MnTe2O5 (P42/nbc): theory against experiment

Volume. In the lab it is 15.85 Å³/atom (diffraction). Calculations give 15.74 Å³/atom with r2SCAN+U.